Simulation summary

Crystal	Space group	Method	Volume per atom [Å3/atom]	experimental value
VMn	Pm-3m	PET-MAD-S 1.6 (machine-learned potential)	11.7	volume = 12.19 Å³/atom (diffraction)
MoN2W	P3m1, trigonal	MACE-MPA-0 (machine-learned potential)	11.8	-
Pb2Si	Imm2, orthorhombic	GGA-PBE	34.9	-
HgSeTeZn	P3m1, trigonal	PET-OMAD-S (machine-learned potential)	28.3	-
InSbSeTe2	R3m, rhombohedral	PBE+D3(BJ)	29.0	-
BaO6SrZr2	Amm2, orthorhombic	GGA-PBE	14.7	-
BrCaPSr	P4/mmm, tetragonal	GGA-PBE	28.7	-
GaGeSr	P-6m2, hexagonal	SevenNet-l3i5 (machine-learned potential)	25.6	-
platinum diantimonide (PtSb2)	P-3m1, trigonal	PET-OMAD-S (machine-learned potential)	23.3	PtSb2 (Pa-3): volume = 22.28 Å³/atom (diffraction)
Al5CoPt3Ru	Amm2, orthorhombic	GGA-PBE	13.8	-
Na2Te	Pnma	GGA-PBE	29.9	Na2Te (Fm-3m): volume = 32.42 Å³/atom (diffraction)
GaInSSe	P3m1, trigonal	PET-OMat-S+D3(BJ) (machine-learned potential)	25.4	-
Si4TaTi3	Pmmm, orthorhombic	GGA-PBE	15.0	-
N3Sc2Y	P-3m1, trigonal	PET-OMat-S (machine-learned potential)	12.6	-
LuO8ScTa2	Cm, monoclinic	SevenNet-0 (machine-learned potential)	14.5	-
metacinnabar (mercury(II) sulfide)	-	RPBE+D3	26.3	volume = 25.05 Å³/atom (diffraction)
CdHgPb6Se2Te6	Imm2, orthorhombic	GFN1-xTB (tight binding)	28.7	-
ilmenite sodium metaniobate	-	SevenNet-l3i5 (machine-learned potential)	13.5	volume = 12.83 Å³/atom (diffraction)
PtAu	P4/mmm	EAM (force field)	17.0	-
BiCsO8Re2	P-3m1, trigonal	GGA-PBEsol	21.8	-
MgZr3	Pm-3m, cubic	GGA-PBEsol	21.6	-
yttrium sesquioxide (Y2O3)	R-3c, rhombohedral	MACE-MPA-0+D3(BJ) (machine-learned potential)	14.7	Y2O3 (Ia-3): volume = 14.87 Å³/atom (diffraction)
3R-WS2	R3m	vdW-DF	19.8	volume = 17.74 Å³/atom (diffraction)
AgGaLi2Mg4	P4/mmm, tetragonal	GGA-PBE	18.6	-